Computed values

At the PET-OMat-S (machine-learned potential) level, Pt3Ni4Sn [C2/m] shows an isotropic shear modulus μ (Hill approximation) of 61.88 GPa, a Hill-averaged Young's modulus of 167.6 GPa, a Poisson's ratio (Hill) of 0.354, an aggregate compressional wave velocity VP of 4.394 km/s, a polycrystalline shear wave velocity of 2.090 km/s and an elastic-constant Debye temperature TD of 292.1 K.
According to SCAN, Ti₆CoNi [P6̄m2] (remark: doubtful: it includes the strain energy of another functional's geometry) has a formation enthalpy of 0.03 eV per atom.
At the r2SCAN+D3(BJ) level, lutetium(III) sulfide (Lu₂S₃) [R3̄m] shows a mean atomic volume of 25.0 Å^3/atom.
At the LAK level, AuSn₂Te₃ [Immm] shows an electronic density of states near the Fermi level (within about 0.2 eV) of 0.365 states/eV per atom.
At the LDA level, CaMnAl₆ [P4/mmm] shows an electronic density of states near the Fermi level (within about 0.2 eV) of 0.520 states/eV per atom, an isotropic shear modulus μ (Hill approximation) of 37.31 GPa, a Hill-averaged Young's modulus of 96.26 GPa, a single-crystal elastic constant C11 of 104.4 GPa, a single-crystal elastic constant C12 of 56.14 GPa and a single-crystal elastic constant C13 of 64.16 GPa.
According to PBEsol, Hf₄Mo [R3̄m] (remark: without LO-TO splitting) has a highest Γ-point phonon frequency of 191 cm-1.
According to HSE06, Pb3HgTe4 [P4/mmm] (at 8 GPa) has a calculated electronic band gap of 0.00 eV.
At the LDA level, SrNbNO2 [P4/mmm] shows a mean atomic volume of 12.9 Å^3/atom.
According to PBEsol+DMFT, V₂ZrS₄Te₂ [P3̄m1] (fixed Hf₂ZrS₄Te₂ cell) has a calculated electronic band gap of 0.00 eV.
When unstrained Mg2SiO4 (orthorhombic, Pnma) is measured, the density is 3.21 g/cm³ (298 K). According to HSE06, dimagnesium silicate (Mg₂SiO₄) [P3̄m1] (ε_biax = -2.4% in the (0001) plane) has a unit-cell parameter a of 5.799 angstrom, a c of 4.817 angstrom, a mass per unit volume of 3.331 g/cm3, an avg. NN distance rNN of 1.756 angstrom, a shortest Si nearest-neighbour distance of 1.613 angstrom and a largest Si–ligand distance in the first coordination shell of 1.648 angstrom.
According to PET-OMat-S (machine-learned potential), TaW2Rh [Fm-3m] (remark: without LO-TO splitting) has a highest Γ-point phonon frequency of 182 cm-1.
At the r²SCAN level, ZrCd₂ [I4₁/amd] (ε_biax = -0.75% in the (001) plane) shows a (001) out-of-plane strain of 1.045 %.
According to r²SCAN, a 2D sheet of GST-124 (GeSb₂Te₄) (+2% uniaxial strain along the shortest lattice vector, other dimensions fixed) has a mh* (harmonic average over directions) of 0.231 m_0.
At the PBEsol+DMFT level, MnFe [P4/nmm] shows a calculated electronic band gap of 0.00 eV.
According to r²SCAN, Ga₅Al₃As₈ [Cm] (at 2 gigapascals) has a mean atomic volume of 22.2 Å^3/atom.
According to PBEsol, Mn₂Se₃ [R3̄] has a mean atomic volume of 17.6 Å^3/atom.
According to PET-OMat-S (machine-learned potential), KTlO [C2/m] (ε = -3.6% along [010], all other strain components zero) has an E(ε) − E(0) of 5.097 meV per atom and a σ (uniaxial, tension positive) of -1.886 GPa.
According to MACE-MPA-0 (machine-learned potential), HfTiV₂Pd₁₂ [I4/mmm] has a single-crystal elastic constant C44 of 114.0 GPa, a Poisson's ratio (Hill) of 0.279, an aggregate compressional wave velocity VP of 5.279 km/s, a polycrystalline shear wave velocity of 2.923 km/s and an elastic-constant Debye temperature TD of 390.2 K.
In experiments on FeCo2Ge (Fm-3m), the formation enthalpy is -46.39 kJ/mol (powder, 298 K, high-temperature direct synthesis calorimetry). According to MACE-MPA-0 (machine-learned potential), FeCo₂Ge [P4/mmm] has a formation enthalpy of -0.12 eV per atom.
According to SevenNet-l3i5+D3(BJ) (machine-learned potential), α-KrF2 [I4/mmm] (at 2 GPa) has a mean atomic volume of 18.0 Å^3/atom.
According to r²SCAN, Ru₂Co₁₁NiZn₂ [I4/mmm] (ε_biax = +2% in the (001) plane) has a magnetic moment of 1.47 μ_B/atom.
According to rMS-RPBEl, SmAgTe₂ [R3̄m] (remark: doubtful: it includes the strain energy of another functional's geometry) has a formation enthalpy of -0.78 eV per atom.
At the r²SCAN level, Y2CoNi4Si3 [P-4m2] (-2% uniaxial strain along [100]) shows a mean atomic volume of 14.6 Å^3/atom.
At the PBEsol level, TiZn₂Al₅ [C2/m] (ε_biax = -1% in the (010) plane) shows an electronic density of states near the Fermi level (within about 0.2 eV) of 0.345 states/eV per atom, an E(ε) − E(0) of 1.922 meV per atom and an average of the two in-plane principal stresses (tension taken as positive) of -1.967 GPa.
At the PBEsol level, EuPt₄Ag [F4̄3m] (remark: not the ground state) shows a largest local spin magnetic moment μ_spin of 6.554 μB, a Poisson's ratio (Hill) of 0.309, an aggregate compressional wave velocity VP of 4.143 km/s, a polycrystalline shear wave velocity of 2.180 km/s and an elastic-constant Debye temperature TD of 278.5 K.
As measured, Li (Im-3m) has a bulk modulus of 12 GPa (298 K). According to HSE06, Li [I4/mmm] has a bulk modulus of 13 GPa.
At the HSE06 level, potassium hexabromotellurate(IV) (K₂TeBr₆) [I4/m] shows a formation enthalpy of -1.13 eV per atom.
When EuCuAs (P63/mmc) is measured, the ordered moment is 6.95 μB (for Eu, at 1.5 K, by neutron diffraction, on a powder). At the PBEsol level, EuCuAs [I41md] shows an electronic density of states near the Fermi level (within about 0.2 eV) of 1.764 states/eV per atom, a near-EF spin polarization of 98.02 % and a largest local spin magnetic moment μ_spin of 6.528 μB.
According to rVV10, MgCu₂Cl₆ [C2/m] has a lowest optical-branch frequency at the BZ center (negative for an imaginary mode) of -125.8 cm-1.
At the HSE06 level, CaPb2S3 [P-3m1] (on the lattice of CaSn2S3) shows a calculated direct gap Eg,dir of 1.571 eV, an isotropic shear modulus μ (Hill approximation) of 36.97 GPa, a Hill-averaged Young's modulus of 94.35 GPa, a single-crystal elastic constant C11 of 114.6 GPa, a single-crystal elastic constant C12 of 38.95 GPa and a single-crystal elastic constant C13 of 54.98 GPa.
According to PBEsol, CrAl₃ [I4/mmm] (+2% uniaxial strain parallel to [001]) (remark: not the ground state) has a unit-cell parameter a of 3.775 angstrom, a c of 16.27 angstrom, a mass per unit volume of 3.808 g/cm3, an avg. NN distance rNN of 2.670 angstrom, a shortest Cr nearest-neighbour distance of 2.670 angstrom and a largest Cr–ligand distance in the first coordination shell of 2.781 angstrom.
According to PET-OMat-S (machine-learned potential), Lu₂Mn₂O₃Se₂ [I4/mmm] (remark: not the ground state) has an isotropic shear modulus μ (Hill approximation) of 15.88 GPa, a Hill-averaged Young's modulus of 44.79 GPa, a single-crystal elastic constant C11 of 181.0 GPa, a single-crystal elastic constant C12 of 72.36 GPa, a single-crystal elastic constant C13 of 52.47 GPa and a single-crystal elastic constant C33 of 88.10 GPa.